With HSE, we obtain for wurtzite InP [P6$_3$mc, hexagonal] (under +1.5% shear between [0001] and [1$\bar{1}$00]) an effective mass of electrons of 0.09 m₀. Measurements on InP (P63mc) find an electron mass of 0.078 m_e (nanostructure, along c, magneto-photoluminescence up to 29 T).
Calculations on Pb3Cd2Se5 [R-3m] with r²SCAN yield an effective mass of electrons of 0.19 m₀.
Calculations on VNO2F6 [Cmmm] with r2SCAN+D3(BJ) (remark: doubtful) yield an effective mass of electrons of 7.82 m₀.
With GGA-PBEsol, we obtain for cubic double perovskite TaBiBa$_2$O$_6$ (10 GPa) an effective mass of electrons of 0.81 m₀.